Calculated properties

Q: What does WC give for Be substituting for Al (site 4 of 5) in Ga3Al5As4Sb4 in P3m1 (20% Be) (remark: doubtful: a missing or small moment may come from starting with too little spin, or none)?
A: The net spin moment of the cell is 0.000 μB and the largest spin moment on one atom is 0.000 μB.

Task: estimate the r2SCAN+D3(BJ) result for the (11-20) surface of Nb3CN2 in P-6m2 (4.5 Å film) (remark: doubtful: it includes the strain energy of another functional's geometry).
Answer: surface energy 3.4 J/m²

When SrSi2 (I41/amd) is measured, the formation enthalpy is -120.9 kJ/mol (298 K, Knudsen effusion mass spectrometry and weight loss).
Q: What does r2SCAN meta-GGA give for beta-strontium disilicide?
A: The formation energy is -0.4 eV per atom.

When YAlO3 (P63/mmc) is measured, the volume is 12.34 Å³/atom (diffraction).
Task: estimate the PW91 result for yttrium orthoaluminate in R-3c.
Answer: volume 10 Å³ per atom